First-principles data

With r2SCAN+rVV10, we obtain for Y₄InSe₆ (Cmcm, #63) a bulk modulus B_0 of 50 GPa.
Calculations on rock-salt LaSb (Fm-3m, #225) with r2SCAN+rVV10 yield a density ρ of 6.21 g/cm3, a formation energy with respect to competing phases of -270 meV/atom, an E_coh of 5.03 eV/atom and an electronic density of states at the Fermi level N(E_F) of 0.07 per eV per atom. Experimentally, it has a cohesive energy of 4.73 eV per atom (heats of formation).
Calculations on Ba8Ca7La8Bi8ZnO48 (C2/m) with HSE yield a volume of 15.2 Å^3/atom.
Calculations on ordered ZrSe₁.₅S₁.₅ (Pm, #6) with the single-layer tool (HSE06, on r2SCAN+D4's structure) yield an isolated monolayer bandgap (HSE06) of 1.36 eV.
With r²SCAN, we obtain for imiterite (Ag2HgS2) (P21/c) a density ρ of 7.69 g/cm3, a formation energy with respect to competing phases of 12 meV/atom and an E_coh of 2.59 eV/atom. When it is measured, the density is 7.85 g/cm³ (imiterite).
Calculations on the (211) surface plane of ordered ZnTe₀.₇₅S₀.₂₅ (P-43m, #215) with r²SCAN yield an E_surf of 0.47 J m⁻².
Calculations on Pd₂Be (I4/mmm, #139) with r²SCAN yield a heat of formation of -0.50 eV/atom.
Calculations on Hf₃Ru₃GeAs₂ (P-62m, #189) with r²SCAN yield a computed band gap of 0.00 eV.
With r²SCAN, we obtain for Sr2Rh2Si (C2/c) a density ρ of 6.00 g/cm3, a formation energy with respect to competing phases of 11 meV/atom, an E_coh of 4.46 eV/atom and an electronic density of states at the Fermi level N(E_F) of 0.53 per eV per atom.
With r²SCAN, we obtain for the (112) surface plane of D022 VNi₃ (without spin polarization) a WF of 5.06 eV.
With B3LYP, we obtain for cubic AlP a computed smallest valence-to-conduction band separation at the same k-point of 4.38 eV, a density ρ of 2.29 g/cm3 and a formation energy with respect to competing phases of -800 meV/atom. Experiment gives it a smallest direct gap of 3.56 eV (300 K) and a density of 2.38 g/cm³ (zincblende).
With r2SCAN+rVV10, we obtain for La2PI2 (P-3m1) a surface energy weighted by Wulff facet area fractions of 0.25 J m⁻², a dominant facet family's share of the equilibrium crystal shape (ECS) area of 69 %, a flatness of the equilibrium crystal habit of 5.02, an elongation of the equilibrium crystal shape of 1, a sphericity of the equilibrium crystal shape of 0.62 and a formation energy of a 5-nanometer particle of -1.722 eV/atom.
Calculations on the (11-1) surface plane of Cu₂GaAlO₄ (P2/m, #10) with r²SCAN yield a VBM depth below vacuum of 4.81 eV.
With r2SCAN+rVV10, we obtain for Sr₃Al₂O₆ (R-3m, #166) a m*_DOS,e of 0.42 m0, a valence-band DOS effective mass of 4.18 m0, a minimum CB to CB+1 separation ΔE_min around the CBM of 1.42 eV, a minimum directional electron effective mass of 0.42 m0, a largest principal value of the conduction-band effective mass tensor of 0.46 m0 and an abs(E_c↑ − E_c↓) of 0.00 eV.
Calculations on Mg₈Hg₃PdS₁₂ (P1, #1) with r²SCAN yield a bulk modulus B_0 of 58 GPa.
With r²SCAN, we obtain for La₄Ni₃FeO₁₂ (P-1, #2) (remark: the magnetic order is undecided) a net magnetization of 0.40 Bohr magnetons per atom.
Calculations on the (11-20) surface plane of Sr₃MoO₆ (R-3, #148) with r2SCAN+rVV10 yield a VBM depth below vacuum of 5.20 eV.
With r2SCAN+rVV10, we obtain for Ir₃Se₈ (R-3, #148) an elongation of the equilibrium crystal shape of 1.05, a flatness of the equilibrium crystal habit of 1, a dominant facet family's share of the equilibrium crystal shape (ECS) area of 18 %, a surface energy weighted by Wulff facet area fractions of 0.993 J m⁻², a formation energy of a 5-nanometer particle of -0.216 eV/atom and a sphericity of the equilibrium crystal shape of 0.97.
With r²SCAN, we obtain for Ti₆MnRu₅ (Immm, #71) a bulk modulus B_0 of 224 GPa.
With HSE, we obtain for BaLa₂PtO₅ (P4/mbm, #127) a computed smallest valence-to-conduction band separation at the same k-point of 3.96 eV.
With r2SCAN+rVV10, we obtain for TaNb3V4O20 (Pm) a heat of formation of -2.75 eV/atom.
Calculations on MoNi₂Rh (Pmm2, #25) with r²SCAN yield a density ρ of 10.50 g/cm3, a formation energy with respect to competing phases of 32 meV/atom, an E_coh of 5.20 eV/atom and an electronic density of states at the Fermi level N(E_F) of 0.69 per eV per atom.
Calculations on TaCu₂ (P6/mmm, #191) with r²SCAN yield a net magnetization of 0.00 Bohr magnetons per atom.
Calculations on Pr₃Pt₃Sb₄ (I-43d, #220) with r²SCAN yield a density ρ of 9.96 g/cm3, a formation energy with respect to competing phases of 38 meV/atom and an electronic density of states at the Fermi level N(E_F) of 0.70 per eV per atom.
With r²SCAN, we obtain for Sn₂(PO₄)Cl (Ama2, #40) a computed band gap of 3.00 eV.
With GW (G0W0 from r2SCAN), we obtain for X2-Y₂SiO₅ (C2/c, #15) (start: r²SCAN) a computed band gap of 7.31 eV. Experiment gives it an optical gap of 6.69 eV (8 K).
With r2SCAN+rVV10, we obtain for La₄N₃ (C2/m, #12) a net magnetization of 0.11 Bohr magnetons per atom.
With r²SCAN, we obtain for a neutral N monovacancy in Ca₃N₂ (R-3c, #167) (remark: unsure) a total magnetic moment difference (cell with one vacancy minus perfect cell) of 0.00 μ_B.
Calculations on TbHoCo₄ (F-43m, #216) with r²SCAN (remark: 4f moments left out) yield a largest atomic magnetic moment of 1.44 μ_B, a magnetization of 0.51 T, a spin polarization ratio at the Fermi energy (absolute value) of 74 % and an E(lowest non-FM order) − E(FM) of 33 meV per magnetic atom.
Calculations on Li2BaSe2 (P-3m1) with r²SCAN yield a density ρ of 3.97 g/cm3 and a formation energy with respect to competing phases of 40 meV/atom.
With r2SCAN+rVV10, we obtain for the (001) surface plane of Mg₃Pd₂Ga₉ (Immm, #71) a WF of 4.08 eV.
With the study of a defect (r2SCAN, against HSE06's band edges), we obtain for Pt substituting for In in In₆MoO₁₂ (R-3, #148) a ΔE_f of the defect at midgap under optimal growth conditions for its formation of 0.73 eV.